First-principles data

intermetallic HfFeAl in Amm2 by r2SCAN -> B0 135 GPa
LaZnPO in P4/nmm by r2SCAN -> B0 80 GPa
brownmillerite GaMnCa₂O₅ in Pnma by r2SCAN -> B0 140 GPa
Sr3Sb2Te2S4 in R-3m by r2SCAN+rVV10 -> B0 39 GPa
intermetallic Fe₂Co₅ in C2/m by r2SCAN -> B0 200 GPa
strontium indate in Fd3̄m by r2SCAN -> B0 129 GPa
InCa₂PN₄ in P2₁ by r2SCAN -> B0 119 GPa
O3-lithium chromium oxide by r2SCAN+U -> B0 139 GPa [lab value: bulk modulus = 161 GPa (powder, 300 K, synchrotron X-ray diffraction in a diamond anvil cell with neon)]
Te₂Se₃Br in P1̄ by r2SCAN+rVV10 -> B0 15 GPa
In8Sn in I4/mmm by r2SCAN -> B0 43 GPa
In₂CuAsTe₂ in Cm by r2SCAN+rVV10 -> B0 53 GPa
intermetallic ScTi₂Al₅ in P4/mmm by r2SCAN -> B0 103 GPa
intermetallic Cu₂₃Ag₁₇ in P1 by r2SCAN -> B0 127 GPa
TiFeAs in P-62m by r2SCAN -> B0 154 GPa
Sr(VO)2(PO4)2 in Fdd2 by r2SCAN+U -> B0 117 GPa
cadmium tin arsenide (CdSn₂As₂) in I4₁/amd by r2SCAN+rVV10 -> B0 53 GPa
CuIn3P2S2 in P-4m2 by r2SCAN -> B0 70 GPa
barium magnesium telluride (BaMgTe₂) in Pnma by r2SCAN -> B0 27 GPa
α-europium(II) metaborate by r2SCAN -> B0 77 GPa
V₆SiAs in Pm3̄ by r2SCAN -> B0 207 GPa
strontium copper oxide (Sr₄Cu₂O₇) in Cmmm by r2SCAN+U -> B0 58 GPa
intermetallic DyTh₃Pd₁₂ in P3̄m1 by r2SCAN -> B0 148 GPa
ScSrIO₆ in P3̄1c by r2SCAN -> B0 92 GPa
La3Ni4Ge4 in Immm by r2SCAN -> B0 103 GPa